First-principles data

compound; space group; case; theory; remark; result; expt.
CrPd2Ag; P4/mmm; at 4 GPa; PBEsol; -; "lattice constant a 3.946 angstrom; lattice parameter c 3.710 angstrom; calculated density 10.71 g/cm^3; mean nearest-neighbor separation 2.708 angstrom; d_min(Pd–first shell) 2.708 angstrom; d_max from Pd to its first coordination shell 2.790 angstrom"; -
Al2Cu4NiTi; Pmmm, orthorhombic; +2% biaxial strain in the (010) plane; HSE06; -; D(E) averaged from about 0.2 eV below to about 0.2 eV above EF 0.412 states/eV per atom; -
Ni2Pd3PtFe2; Pmmm, orthorhombic; -; MS-B86bl; -; net spin moment 1.21 μB/atom; -
La2Ag3Pd; Pmm2; -; BEEF-vdW; -; D(E) averaged from about 0.2 eV below to about 0.2 eV above EF 0.819 states/eV per atom; -
PbNb5; Cmmm, orthorhombic; -0.5% biaxial strain in the (010) plane; r²SCAN; -; "D(E) averaged from about 0.2 eV below to about 0.2 eV above EF 0.778 states/eV per atom; elastic strain energy 0.726 meV per atom; mean in-plane stress (negative in compression) -1.271 GPa"; -
ZnAl2SnN4; Pm; -; PBEsol; doubtful; "mean electronic dielectric constant ε∞ 6.128; directionally averaged long-wavelength refractive index 2.475"; -
ordered AgCl0.5I0.25Br0.25; Ama2, orthorhombic; -; HSE06; -; heat of formation -0.55 eV per atom; -
Cu3PSe4; Pmn21; -; r²SCAN; -; cell volume per atom 20.4 Å³ per atom; volume 20.39 Å³/atom (diffraction)